Computed values

tetragonal Ca2 K5 P3 [I4/mmm]
functional: DFT (r2SCAN)
mean atomic volume: 31.2 Å^3/atom

orthorhombic O9 Pb3 Ti2 Zr1 [Cmm2], Sb_Ti defect, 1 in 4
functional: MACE-MPA-0 (machine-learned potential)
substitutional energy: 5.81 eV

cubic AlAs, V_Al (q = 0) defect, 32-atom cell
functional: DFT-PBEsol
mean radial shift ⟨Δr⟩ of the defect's first neighbours (negative if inward): -0.173 angstrom
max. displacement of host atoms: 0.173 angstrom

WMoS2Te2 [P3m1], neutral Mo vacancy (next to 3 S and 3 Te), 36-atom cell
functional: PBE+D3(BJ)
mean radial shift ⟨Δr⟩ of the defect's first neighbours (negative if inward): -0.037 angstrom
max. displacement of host atoms: 0.202 angstrom

trigonal ordered W₀.₅Mo₀.₅N [P3m1], Cl_N defect (site 3 of 4), 1 in 16
functional: PET-MAD-S 1.6 (machine-learned potential)
substitutional energy: 3.35 eV

rutile VO₂(001) slab [P4₂/mnm], 5.7 Å film
functional: DFT-PBE
nearest-neighbor distance averaged over all atoms: 1.782 angstrom
geometric slab thickness excluding atomic radii: 4.492 angstrom
minimum atomic pair distance r_min: 1.750 angstrom

monoclinic As1 Ga1 In2 Sb2 [Pm], V_In (q = 0) defect (site 2 of 4), 24-atom cell
functional: rSCAN
computed gap between the highest occupied and lowest unoccupied levels: 0.000 eV

monoclinic Al3 B5 N8 [Cm], V_B (q = 0) defect (site 4 of 5), 32-atom cell, from the pure elements
functional: PET-OMat-S (machine-learned potential)
defect formation enthalpy ΔHf: 6.94 eV

tetragonal Hf1 N3 Ti2 [I4/mmm], V_Ti (q = 0) defect, 30-atom cell, from the pure elements
functional: DFT (r2SCAN)
remark: doubtful: it includes the strain energy of another functional's geometry
defect formation enthalpy ΔHf: 2.16 eV

rock-salt InAs(001) slab, 11.3 Å film
functional: PBEsol+SOC
DOS within ~0.2 eV of EF: 0.493 states/eV per atom

NaNbO3 [R3c]
functional: BLYP
remark: doubtful: it includes the strain energy of another functional's geometry
enthalpy of formation: -2.61 eV per atom
measured: NaNbO3 (Pbcm): formation enthalpy = -1315.9 kJ/mol (298 K)

c-Si(111) slab, 6.3 Å film, hydrogen-capped
functional: TPSS
computed min. direct gap: 2.149 eV
measured: bulk Si (diamond, Fd-3m): smallest direct gap = 3.4 eV (approximate)

rhombohedral ordered Ga₀.₅Al₀.₅Sb [R3m]
functional: DFT (r2SCAN)
computed min. direct gap: 0.487 eV

rhombohedral Sb2 Te3 [R3̄m], nanosheet, 1 layer
functional: DFT (LDA)
VBM depth below vacuum: 4.97 eV

MnP-type PdSi [Pnma], neutral Pd interstitial, 32-atom cell
functional: DFT-PBEsol
max. displacement of host atoms: 0.352 angstrom

monoclinic B2 Mg1 O6 Sr2(100) slab [C2/m], 11.8 Å film
functional: DFT-PBEsol
surface energy γ: 0.99 J m-2

monoclinic C3 Ta2 Ti1 [C2/m], O_C defect (next to 6 Ta), under -0.75% of biaxial strain in the (11-20) plane ({110} on the underlying cubic axes), 1 in 12
functional: r2SCAN+rVV10
DOS within ~0.4 eV of EF: 0.294 states/eV per atom

rhombohedral Bi1 Cr1 O3 [R32], V_Bi (q = 0) defect, 30-atom cell
functional: DFT-PBE
net spin magnetic moment per cell: 15 μ_B
largest single-site spin moment (m_max): 2.846 μ_B

N4 Si3, (0001)-oriented slab, about 7 Å thick, with P for the outermost N
functional: HSE06@PBE
EA: 3.93 eV

trigonal B1 In1 P2(112̄0) slab [P3m1], 3.6 Å film
functional: MACE-MPA-0 (machine-learned potential)
surface energy γ: 0.12 J m-2

trigonal Se2 V1 [P3̄m1], Sb_Se defect, under +1.5% of biaxial strain in the (0001) plane, 1 in 16
functional: DFT (r2SCAN)
remark: doubtful: it includes the strain energy of another functional's geometry
substitutional energy: 1.54 eV

GaS [P-6m2], sheet, 2 layers
functional: r2SCAN+D3(BJ)
VBM depth below vacuum: 6.14 eV
measured: GaS (P63/mmc): ionisation energy = 6.5 eV (ultraviolet photoemission in ultrahigh vacuum)

monoclinic ordered Ta₀.₅Nb₀.₅VO₅ [Pm]
functional: HSEsol
computed bandgap: 2.78 eV

tetragonal Nb1 P1(110) slab [I4₁md], 5.9 Å film
functional: DFT-PBEsol
surface energy γ: 2.49 J m-2